First-principles data

compound  symmetry  case  measured  method  remark  result
In6AlAsP2Sb4  Cm  -  -  r2SCAN meta-GGA  -  average distance from the Al site to its 4 nearest neighbors 2.557 Å
VMo<sub>3</sub>S<sub>7</sub>Te  P3m1, #156  -  -  rev-vdW-DF2  -  atomic volume 18.4 Å3/atom
TiNi<sub>6</sub>Si  P4/mmm, #123  cell parameters taken from VNi<sub>6</sub>Si  -  MS0  -  mean density of states in a window of roughly ±0.2 eV centred on E<sub>F</sub> 0.465 states/eV per atom
Mo2Co5NiAl4  I4/mmm  -  -  GGA-PBEsol  -  K<sub>0</sub> 218 GPa
VCr  Imma  -  -  PET-OMat-S (machine-learned potential)  -  K<sub>0</sub> 209 GPa
C<sub>4</sub>H<sub>6</sub>Cl<sub>10</sub>Si<sub>4</sub>  P-1, #2  pressure: 8 GPa  C4H6Cl10Si4 (P-1): a = 6.19, b = 8.397, c = 9.041 Å (single crystal, 293 K, single-crystal X-ray diffraction, on the paper's own axes)  r2SCAN+D3(BJ)  -  cell parameter a 5.573 Å; unit-cell parameter b 7.345 Å; lattice constant c 8.281 Å; density ρ 2.582 g/cm^3; mean distance to the closest neighbouring atom 1.600 Å; shortest H–X distance (X in the first shell) 1.088 Å
MnFeNi<sub>4</sub>Ga<sub>2</sub>  P4/mmm, #123  +1% strain applied along the [001] axis  -  HISS  doubtful: it relaxed to a cell whose proportions differ from the given one's by over 8%  magnetic moment per atom 1.18 Bohr magnetons per atom
Cd<sub>2</sub>Sn<sub>2</sub>AsSb<sub>3</sub>  C2, #5  -  -  DFT-LDA  -  atomic volume 31.7 Å3/atom
PtV<sub>2</sub>S<sub>6</sub>  C2/m, #12  -1% strain applied along the [010] axis  -  r2SCAN+D3(BJ)  -  calculated energy band gap 0.00 eV
Mo<sub>2</sub>SnSi  R3m, #160  -  -  PET-OMat-S (machine-learned potential)  -  lowest zone-centre optic mode frequency (negative when imaginary) 103.4 cm⁻¹
Rh<sub>5</sub>Ni<sub>2</sub>  I4/mmm, #139  pressure: 4 GPa  -  GGA-PBEsol  -  cell parameter a 2.646 Å; lattice constant c 24.93 Å; density ρ 12.02 g/cm^3; mean distance to the closest neighbouring atom 2.546 Å; shortest Rh–X distance (X in the first shell) 2.529 Å; longest Rh bond length in the first coordination shell 2.663 Å
YNi<sub>2</sub>Cd  P6<sub>3</sub>/mmc, #194  -  -  r2SCAN meta-GGA  -  atomic volume 17.4 Å3/atom